LuAgTe2 (P-3m1), Se substituting for Te, 1 in 18 by HSEsol -> calculated largest eigenvalue gap in the neighborhood of the Fermi level 1.121 eV, calculated gap between the highest occupied and lowest unoccupied levels 1.121 eV
triclinic Pb3SeTe2 (P-1), Te_i (q = 0) defect, supercell of 24 atoms by HSE06 hybrid DFT -> calculated largest eigenvalue gap in the neighborhood of the Fermi level 0.568 eV, calculated gap between the highest occupied and lowest unoccupied levels 0.568 eV
tetragonal ZnBeS₂ (I4̄2d, No. 122), boron replacing zinc, 1 out of 8 by DD-r²SCANH -> calculated largest eigenvalue gap in the neighborhood of the Fermi level 3.248 eV, calculated gap between the highest occupied and lowest unoccupied levels 0.000 eV, max. atomic spin moment ms 0.232 μB
tetragonal Rb2TeO2F4 (I4/m), Cs_Rb defect, substituted fraction x = 1/8 by HSE06 hybrid DFT -> calculated largest eigenvalue gap in the neighborhood of the Fermi level 5.392 eV, calculated gap between the highest occupied and lowest unoccupied levels 5.392 eV
trigonal Ge4MgSb15Te28 (P3m1) by MS0 -> calculated largest eigenvalue gap in the neighborhood of the Fermi level 0.312 eV, calculated gap between the highest occupied and lowest unoccupied levels 0.000 eV
monoclinic Ga7P2As2Sb3 (Cm) by GW (G₀W₀@r²SCAN) -> calculated largest eigenvalue gap in the neighborhood of the Fermi level 0.767 eV, calculated gap between the highest occupied and lowest unoccupied levels 0.767 eV
orthorhombic Mg3WN4 (Pmn2_1), vanadium at the tungsten position, substituted fraction x = 1/4 by DD-r²SCANH -> calculated largest eigenvalue gap in the neighborhood of the Fermi level 3.383 eV, calculated gap between the highest occupied and lowest unoccupied levels 1.520 eV, total magnetization of the cell 1 μB, max. atomic spin moment ms 0.287 μB
trigonal RbK5As2 (P3m1) by r²SCAN+D3(BJ)-ATM -> calculated largest eigenvalue gap in the neighborhood of the Fermi level 0.490 eV, calculated gap between the highest occupied and lowest unoccupied levels 0.490 eV
monoclinic TiS3 (P2_1/m), Re_Ti defect, substituted fraction x = 1/8 by HSE06+D3(BJ) (remark: doubtful: a hybrid seldom loses a moment, so this one has probably kept a false state from its start) -> calculated largest eigenvalue gap in the neighborhood of the Fermi level 1.213 eV, calculated gap between the highest occupied and lowest unoccupied levels 0.000 eV, total magnetization of the cell 0.000 μB, max. atomic spin moment ms 0.000 μB; vs experimental value: undoped TiS3 (P21/m): band gap 0.9 eV (77 K, photocurrent spectroscopy)
tetragonal K3H2F (I4/mmm), V_K (q = 0) defect (next to 4 F and 2 H), supercell of 30 atoms by DFT (PBEsol) -> calculated largest eigenvalue gap in the neighborhood of the Fermi level 3.926 eV, calculated gap between the highest occupied and lowest unoccupied levels 0.000 eV
trigonal RuCd2C6N6 (P-31m) by MS-PBEl -> calculated largest eigenvalue gap in the neighborhood of the Fermi level 3.079 eV, calculated gap between the highest occupied and lowest unoccupied levels 3.079 eV
trigonal MgHg2Zn3Te6 (P3m1), V_Zn (q = 0) defect (site 3 of 3), supercell of 48 atoms by WC -> calculated largest eigenvalue gap in the neighborhood of the Fermi level 0.499 eV, calculated gap between the highest occupied and lowest unoccupied levels 0.000 eV
tetragonal Ag2CdGeS4 (I-42m), V_S (q = 0) defect, supercell of 32 atoms by DD-RSH-CAM -> calculated largest eigenvalue gap in the neighborhood of the Fermi level 2.251 eV, calculated gap between the highest occupied and lowest unoccupied levels 2.251 eV; vs experimental value: undoped Ag2CdGeS4 (orthorhombic): band gap 2.32 eV
vacancy-ordered double perovskite Rb2TeI6 (P4/mnc) by HSE06 hybrid DFT -> calculated largest eigenvalue gap in the neighborhood of the Fermi level 2.208 eV, calculated gap between the highest occupied and lowest unoccupied levels 2.208 eV; vs experimental value: optical gap 1.43 eV (optical)
beta-CuCNS (P6_3mc), Ta_Cu defect, substituted fraction x = 1/8 by HSE06 hybrid DFT (remark: doubtful: the step to a band edge, which was taken from another method's bands, may not hold here) -> calculated largest eigenvalue gap in the neighborhood of the Fermi level 0.306 eV, calculated gap between the highest occupied and lowest unoccupied levels 0.306 eV; vs experimental value: undoped CuCNS (P63mc): band gap 3.6 eV
orthorhombic NaScP2S6 (Fdd2), Mg_Sc defect, substituted fraction x = 1/4 by HSE06 hybrid DFT -> calculated largest eigenvalue gap in the neighborhood of the Fermi level 3.436 eV, calculated gap between the highest occupied and lowest unoccupied levels 0.070 eV, total magnetization of the cell 1 μB, max. atomic spin moment ms 0.067 μB
rhombohedral Y2Sc3In2N7 (R3m), Zr_Sc defect (site 3 of 3), substituted fraction x = 1/9 by MS-B86bl -> calculated largest eigenvalue gap in the neighborhood of the Fermi level 0.815 eV, calculated gap between the highest occupied and lowest unoccupied levels 0.000 eV
BaLa2MnS5 (I4/mcm), Lu substituting for La, 1 in 8 by optB88-vdW (remark: not the ground state) -> calculated largest eigenvalue gap in the neighborhood of the Fermi level 0.225 eV, calculated gap between the highest occupied and lowest unoccupied levels 0.225 eV
tetragonal InGa3P4 (P-4m2) by r²SCAN-L -> calculated largest eigenvalue gap in the neighborhood of the Fermi level 1.516 eV, calculated gap between the highest occupied and lowest unoccupied levels 1.516 eV
monoclinic Ge7Si (P2_1/m), B_Si defect, substituted fraction x = 1/4 by r2SCAN meta-GGA -> calculated largest eigenvalue gap in the neighborhood of the Fermi level 0.267 eV, calculated gap between the highest occupied and lowest unoccupied levels 0.000 eV
monoclinic In6P4AsSb (C2), V_P (q = 0) defect (site 3 of 4), supercell of 36 atoms by HSE06 hybrid DFT -> calculated largest eigenvalue gap in the neighborhood of the Fermi level 0.250 eV, calculated gap between the highest occupied and lowest unoccupied levels 0.000 eV
trigonal RbPtO6I (P312), Pt_i (q = 0) defect, supercell of 27 atoms by r2SCAN meta-GGA -> calculated largest eigenvalue gap in the neighborhood of the Fermi level 0.995 eV, calculated gap between the highest occupied and lowest unoccupied levels 0.995 eV
rutile GeO2, B_Ge defect, doped with 25% boron by HSE06 hybrid DFT -> calculated largest eigenvalue gap in the neighborhood of the Fermi level 2.217 eV, calculated gap between the highest occupied and lowest unoccupied levels 0.000 eV, total magnetization of the cell 1 μB, max. atomic spin moment ms 0.425 μB; vs experimental value: undoped GeO2 (rutile, P42/mnm): band gap 4.68 eV (10 K, optical absorption)
monoclinic LuTaO4 (P2/c) by DFT (PBEsol) -> calculated largest eigenvalue gap in the neighborhood of the Fermi level 4.051 eV, calculated gap between the highest occupied and lowest unoccupied levels 4.051 eV